Computed values

At the DFT (PBE) level, SnSi2O6 (#5) shows a calculated band gap of 3.25 eV. According to HSE06@PBE, MgPbO2 (P4mm) has a calculated band gap of 2.66 eV. According to DFT (PBE), half-Heusler PtScSb has a calculated band gap of 0.64 eV. At the GW (G0W0@LDA) level, AuSbF4 (#65) shows a calculated band gap of 2.42 eV. At the PW91 level, NbY3O7 (#65) shows a calculated band gap of 2.59 eV. At the HSE06 hybrid DFT level, cubic aluminium phosphide shows a calculated band gap of 2.34 eV. Measurements on it find a band gap of 2.5 eV. At the HSE06@PBE level, cubic zinc sulphide (+2.4% (001) biaxial strain, out-of-plane dimension fixed) shows a calculated band gap of 2.85 eV. In experiments on unstrained ZnS (sphalerite, F-43m), the band gap is 3.7 eV (0 K). According to GFN1-xTB (tight binding), W2NbTaS4Se4 (#187) has a calculated band gap of 0.00 eV. According to GW (G0W0@PBE), wurtzite silicon carbide (biaxial ε∥ = +2%, (11-20) plane) has a calculated band gap of 2.91 eV. Experimentally, unstrained SiC (2H, P63mc) has a band gap of 3.2 eV. At the HSE06@PBE level, zinc(II) oxide (ZnO) (#186) shows a calculated band gap of 2.41 eV. Experimentally, ZnO (phase not stated) has a band gap of 3.2 eV (near room temperature). According to DFT (PBEsol), Ga5AlN4As2 (P3m1) (+0.75% shear strain between [0001] and [1-100]) has a calculated band gap of 0.00 eV. According to PBE0@PBE, MgCdHF3 (Cmcm) (at 9 GPa) has a calculated band gap of 7.12 eV.